{"formula": "tetragonal Cr-Ni-Zn compound Cr₃Ni₁₂Zn", "sg": "P4/mmm", "xc": "DFT-r2SCAN", "volume [Å3/atom]": 11}
{"formula": "cubic Ta-Cu compound TaCu₆₃", "sg": "Fm3̄m", "xc": "DFT-r2SCAN", "volume [Å3/atom]": 12}
{"formula": "triclinic CrO₄₈P₁₆Sn₃Zn₄", "sg": "P1", "xc": "DFT-r2SCAN", "volume [Å3/atom]": 13}
{"formula": "rhombohedral zirconium oxide (Zr₃O₂)", "sg": "R3̄c", "xc": "DFT-PBEsol", "volume [Å3/atom]": 14}
{"formula": "monoclinic Ba₂O₅Sb₂", "sg": "P2₁/m", "xc": "DFT-HSE06", "volume [Å3/atom]": 21}
{"formula": "cubic Ti-Hg-Bi compound Ti₆HgBi", "sg": "Pm3̄", "xc": "DFT-r2SCAN", "volume [Å3/atom]": 18}
{"formula": "tetragonal actinium gold silicide (AcAu₃Si)", "sg": "I4mm", "xc": "DFT-r2SCAN", "volume [Å3/atom]": 22}
{"formula": "monoclinic B₅H₂K₃O₁₃P", "sg": "P2/c", "xc": "DFT-r2SCAN", "volume [Å3/atom]": 12}
{"formula": "rhombohedral bismuth arsenide (BiAs)", "sg": "R3m", "xc": "rev-vdW-DF2", "volume [Å3/atom]": 28}
{"formula": "SrIrGa3", "sg": "Cmcm", "xc": "DFT-r2SCAN", "volume [Å3/atom]": 20}
{"formula": "monoclinic lanthanum cobalt oxide (LaCoO₃)", "sg": "C2/c", "xc": "r²SCAN+U", "volume [Å3/atom]": 12, "measured": "volume = 11.11 Å³/atom (diffraction)"}
{"formula": "orthorhombic BrSeY", "sg": "Pmmn", "xc": "DFT-r2SCAN", "volume [Å3/atom]": 32}